Computed values

Zn2GeSiP4 in I-4 by r2SCAN+rVV10 → mean atomic volume 19.2 Å3/atom
Ca5Ir19P12 in P-62m by r²SCAN → mean atomic volume 15.1 Å3/atom; vs experiment: volume = 15.05 Å³/atom (diffraction)
O7Sr3Zr2 in Cmcm, orthorhombic by r²SCAN → mean atomic volume 14.8 Å3/atom
CaNaO4P in Cmcm, orthorhombic by r²SCAN → mean atomic volume 12.6 Å3/atom; vs experiment: CaNaO4P (Pna21): volume = 12.04 Å³/atom (diffraction)
MgO3Zr in R-3, rhombohedral by r²SCAN → mean atomic volume 11.6 Å3/atom
AsRb2S3 in C2/m, monoclinic by r²SCAN → mean atomic volume 34.6 Å3/atom
MnNi6Al in Fm-3m by r²SCAN → mean atomic volume 11.1 Å3/atom
As2Zr in Pnma, orthorhombic by r²SCAN → mean atomic volume 19.2 Å3/atom; vs experiment: volume = 18.87 Å³/atom (diffraction)
Mg2N2Sr in P-3m1, trigonal by r2SCAN+rVV10 → mean atomic volume 14.2 Å3/atom
As2MgNiO6 in P1, triclinic by r2SCAN+U → mean atomic volume 12.2 Å3/atom
CuGa3P2Se2 in P-4m2, tetragonal by r²SCAN → mean atomic volume 21.0 Å3/atom
As4Hf3Ni4 in Immm, orthorhombic by r²SCAN → mean atomic volume 14.9 Å3/atom